Simulation summary

[SCAN] ordered Hf0.5Ti0.5O2 (110) surface in No. 109, 7.1 Å thick film: calculated minimum vertical band gap = 2.982 eV
[GGA-PBEsol] TeSe (100) surface in No. 5, 11.0 Å thick film: calculated minimum vertical band gap = 0.781 eV; vs experiment: bulk Se0.5Te0.5 (alloy, P3121): optical gap = 0.75 eV (approximate, nominal composition, optical absorption)
[GGA-PBEsol] Ge5STe4 in Cm, (010) surface, 6.1 Å film (remark: doubtful): calculated minimum vertical band gap = 0.498 eV
[r²SCAN] NaBiS2 in R-3m, (11-20) surface, 16.3 Å film: calculated minimum vertical band gap = 1.949 eV; vs experiment: NaBiS2 (alloy, Fm-3m): band gap = 1.4 eV (nanostructure, optical absorption)
[HSE06@PBE] HfO2 in No. 137: calculated minimum vertical band gap = 6.510 eV; vs experiment: HfO2 (monoclinic, P21/c): smallest direct gap = 5.61 eV (powder, 300 K, diffuse reflectance)
[rSCAN] Rh2S3, (0001) film, ≈8 Å thick, Rh → Al substitution at the outermost Rh sites: calculated minimum vertical band gap = 1.434 eV
[HSE] ordered Si0.5Ge0.5 (100) surface in No. 62, H-terminated 16.3 Å slab: calculated minimum vertical band gap = 1.151 eV
[DFT-LDA] GeTiO4 (100) surface in No. 113, 4.6 Å thick film: calculated minimum vertical band gap = 2.963 eV
[GLLB-SC] CdI2-type HfSe2: calculated minimum vertical band gap = 1.998 eV; vs experiment: smallest direct gap = 2.02 eV (1T, reflectivity)
[GGA-PBEsol] Cd2As3I (001) surface in No. 15, 7.8 Å thick film: calculated minimum vertical band gap = 0.472 eV
[HSE] Zn2CdHg3Te6 (010) surface in No. 8, 13.4 Å thick film: calculated minimum vertical band gap = 1.617 eV
[GGA-PBEsol] Al4P2AsSb in Cm, (010) surface, 6.1 Å film: calculated minimum vertical band gap = 0.179 eV
[r²SCAN] AlNbO4 (010) surface in No. 30, 9.2 Å thick film: calculated minimum vertical band gap = 3.264 eV
[HSE] Ge2BiSbTe5 (010) surface in No. 8, 9.3 Å thick film (remark: doubtful: the k-mesh, or the interpolation on it, may be too coarse): calculated minimum vertical band gap = 0.452 eV
[optB88-vdW] HfSn2Se6 in No. 12 (remark: doubtful: the gap is so narrow that the bands may be crossed or inverted): calculated minimum vertical band gap = 0.391 eV
[PBE0+D3(BJ)-ATM] Cu2SO4 in Fddd, sheet, 2 layers: calculated minimum vertical band gap = 4.281 eV